Calculated properties

B3LYP predicts that D03 Fe3Ga (Fm-3m) has a net magnetization of 2.14 μB/atom. SCAN predicts that B2 RuGa (Pm-3m) has a net magnetization of 0.00 μB/atom. B3LYP gives CeRhIn5 (P4/mmm) a net magnetization of 0.15 μB/atom. r2SCAN0 gives KV4O10 (Cmcm) (remark: in its own antiferromagnetic order) a net magnetization of 0.00 μB/atom. BEEF-vdW predicts that BiMnO3 (C2/c) has a net magnetization of 0.80 μB/atom. Experimentally, it has a saturation moment per atom of 0.72 μB (monoclinic perovskite). DFT-PBE predicts that rhombohedral chromium tribromide has a net magnetization of 0.75 μB/atom. As measured, it has a saturation moment per atom of 0.7725 μB (SQUID magnetometry). vdW-DF3-opt2 predicts that Ru2VGe (Fm-3m) (remark: in its own antiferromagnetic order) has a net magnetization of 0.00 μB/atom. vdW-DF3-opt2 gives molybdenum sesquisulfide (P21/m) a net magnetization of 0.00 μB/atom. revTPSS predicts that L12 FePt3 (Pm-3m) (remark: in its own antiferromagnetic order) has a net magnetization of 0.00 μB/atom. When FePt3 (disordered fcc, Fm-3m) is measured, the saturation moment per atom is 1 μB (disordered by cold working, low temperature). PBE0 predicts that L21 Ni2MnIn has a net magnetization of 1.50 μB/atom. Experiment gives it a saturation moment per atom of 1.1 μB (powder, ground-state spontaneous magnetisation). BEEF-vdW gives GdNi (Cmcm) (remark: in its own antiferromagnetic order) a net magnetization of 0.00 μB/atom. When it is measured, the net moment is 3.6 μB/atom. PBE+D3 gives rhodochrosite (manganese carbonate) (remark: D3 may have made this false; in its own antiferromagnetic order) a net magnetization of 0.00 μB/atom. rVV10 gives Y-124 (Y124) a net magnetization of 0.00 μB/atom. DFT (r2SCAN) predicts that cementite (iron carbide) has a net magnetization of 1.77 μB/atom. In experiments on it, the saturation moment per atom is 1.2 μB (cementite, 291 K, average per Fe atom at 18 C). vdW-DF3-opt2 predicts that perovskite YTiO3 (Pnma) has a net magnetization of 0.20 μB/atom. In the lab, it shows a saturation moment per atom of 0.16 μB (orthorhombic GdFeO3-type perovskite, single crystal, magnetometry). r2SCAN+D3 gives C40 vanadium disilicide (P6422) a net magnetization of 0.06 μB/atom.